DFT results

According to vdW-DF2, Cr2Se2Te (R3m, #160) (lattice parameters set to V2Se2Te values) has a mean density of states in a window of roughly ±0.2 eV centred on EF of 0.210 states/eV per atom, an electron spin polarization in an energy window around EF of 81.74 % and a max. atomic spin moment ms of 3.223 Bohr magnetons.
At the HSEsol level, Cs2SnI6 double perovskite shows a computed smallest valence-to-conduction band gap at the same k-point of 0.903 eV.
At the PBEsol level, LiRhIn2 (Fm-3m) shows a crystal density of 8.481 g/cc, a mean nearest-neighbour (NN) spacing of 2.784 angstrom, a unit cell dimension a of 6.430 angstrom and an average distance from the Rh site to its 8 nearest neighbors of 2.784 angstrom.
According to rSCAN, B1 ScP (external pressure of 12 GPa) has a mean density of states in a window of roughly ±0.2 eV centred on EF of 0.111 states/eV per atom.
At the LDA level, InGaSb2 (P3m1, #156) ((10-10)-plane biaxial strain: -3%) (remark: without LO-TO splitting) shows an ω_max(Γ) of 219 cm-1.
At the PET-OMat-S (machine-learned potential) level, Cu2ZnZrS4 (I-42m, #121) (ε_[001] = -2.25%, uniaxial) shows a mean atomic volume of 20.1 Å^3/atom.
At the GFN1-xTB (tight binding) level, Si2GeN4 (P2_1/m, #11) (ε_[010] = +1%, uniaxial) shows an electron effective mass of 0.98 mₑ.
At the PBE level, In2AlAs2Sb (P3m1, #156) shows an E_form of -0.21 eV/atom.
At the GFN1-xTB (tight binding) level, W3ReS4Se4 (P3m1, #156) (external pressure of 4 GPa) shows a mean atomic volume of 16.9 Å^3/atom.
At the vdW-DF-cx level, RuTiCN (P63mc) (at 4 GPa) shows a mean density of states in a window of roughly ±0.2 eV centred on EF of 0.444 states/eV per atom.
At the GFN1-xTB (tight binding) level, NbMo3S7Se (P3m1, #156) (external pressure of 2 GPa) shows a computed energy gap of 0.00 eV.
At the r2SCAN level, Ta2O5 (Cmmm) (+3% uniaxial strain along [100], other dimensions held) shows a computed smallest valence-to-conduction band gap at the same k-point of 3.168 eV. In experiments on unstrained Ta2O5 (Amm2), the band gap is 4.0 eV (powder, diffuse reflectance).
According to PBE, C15 YIr2 has a lowest ω_opt(Γ) (< 0 if imaginary) of 56.24 cm-1.
According to PBE, MgCdSn2O6 (R3, #146) (ε_[0001] = +1.5%, uniaxial) has an electron effective mass of 0.22 mₑ.
According to BLYP, wurtzite GaAs has a Hill shear modulus of 36.33 GPa, a VRH-averaged elastic modulus E of 87.99 GPa and a relative energy vs. the sphalerite-type polymorph of 13.63 meV atom⁻¹. Measurements on GaAs (F-43m) find a shear modulus of 47 GPa (polycrystal, 298 K) and a Young's modulus of 124 GPa.
According to LDA, WMoO6 (P2_1/m, #11) (ordered, space group P21/m, 0% unlike pairs) (remark: doubtful: it includes the strain energy of another functional's geometry) has an E_form of -2.27 eV/atom.